First-principles data

Q: What does B3LYP give for tetragonal ordered In₀.₂₅Ga₀.₅Sc₀.₂₅N [#111]?
A: The calculated energy band gap is 3.41 eV.

Q: What does AM05 give for monoclinic GeSi₂N₄ [#6] (-3% [001] uniaxial strain, lateral dimensions fixed)?
A: The calculated energy band gap is 3.58 eV.

Task: estimate the TPSS result for SrFe2PbO6 [P4/mmm].
Answer: calculated energy band gap 0.00 eV

Q: What does PBEsol give for cubic Zn₃As₂ (zinc arsenide) [#224] (with the lattice vectors of Zn₃P₂)?
A: The calculated energy band gap is 0.00 eV.
Measurements on unstrained Zn3As2 (I41/acd) find a band gap of 1.0 eV.

Q: What does rSCAN give for cubic ReFe₃N (rhenium iron nitride) [#221]?
A: The calculated energy band gap is 0.00 eV.

Q: What does LDA give for Li3Bi [P63/mmc] (+0.8% uniaxial strain along [11-20])?
A: The calculated energy band gap is 0.31 eV.
When unstrained Li3Bi (Fm-3m) is measured, the band gap is 0.7 eV (thermal gap).

Task: estimate the HSE06 result for cubic Cs₂ScTlCl₆ (cesium scandium thallium chloride) [#225] (+1.6% (001) biaxial strain, out-of-plane dimension fixed).
Answer: calculated energy band gap 4.70 eV

Task: estimate the r2SCAN result for trigonal TiNb₂Mo₃N₆ (titanium niobium molybdenum nitride) [#156] ([11-20]–[1-100] shear strain: +6.75%).
Answer: calculated energy band gap 0.00 eV

Task: estimate the PBEsol result for rhombohedral SnPbSe₂ (tin lead selenide) [#166] (-3.6% (10-10) biaxial strain, out-of-plane dimension fixed).
Answer: calculated energy band gap 0.00 eV

Q: What does LDA give for L10 FePd?
A: The calculated energy band gap is 0.00 eV.

Q: What does LDA give for hexagonal MgCo₆Ge₆ (magnesium cobalt germanide) [#191] ((10-10) biaxial strain, ε = +1%)?
A: The calculated energy band gap is 0.00 eV.

Task: estimate the PBE result for orthorhombic AlSb (aluminum antimonide) [#63] (+3% uniaxial deformation along [010]).
Answer: calculated energy band gap 0.00 eV
Measurements on unstrained AlSb (F-43m) find a band gap of 1.63 eV (300 K, bulk).

Q: What does PBE+D3(BJ) give for cubic ordered Cd₂Sn₀.₅Si₀.₅O₄ [#216]?
A: The calculated energy band gap is 0.55 eV.

Task: estimate the PBE0@PBE result for orthorhombic GeSi₂ [#44].
Answer: calculated energy band gap 1.65 eV

Q: What does revPBE give for cubic CdTe (+2.4% [110] uniaxial strain, lateral dimensions fixed)?
A: The calculated energy band gap is 0.66 eV.
In experiments on unstrained CdTe (zinc blende, F-43m), the band gap is 1.5 eV.

Task: estimate the HSE06@PBE result for B20 RuGe [#198] (at a pressure of 2 GPa) (remark: doubtful: the step to a band edge, which was taken from another method's bands, may not hold here).
Answer: calculated energy band gap 0.25 eV
In experiments on RuGe (B20 cubic, P213) at ambient pressure, the band gap is 0.15 eV (ceramic, electrical resistivity).